First-principles data

[r2SCAN+rVV10, for the best-conducting or the mean polarisation] Ba1 Co2 P2 (I4/mmm) (remark: above a zero of ε1 at 1.77 eV that is too damped to count): lowest plasmon energy for the most conductive or the average polarisation = 13.02 eV
[r2SCAN] BIBO (P2/c): clamped-ion dielectric permittivity ε(∞) = 3.39, wavenumber of the lowest optical phonon at the Γ point = 70 1/cm, maximum phonon frequency ω_max at Γ (with NAC) = 1505 1/cm; vs measured: BiB3O6 (monoclinic, C2): electronic permittivity = 2.9 (single crystal, along b, 300 K, polarized IR reflectivity)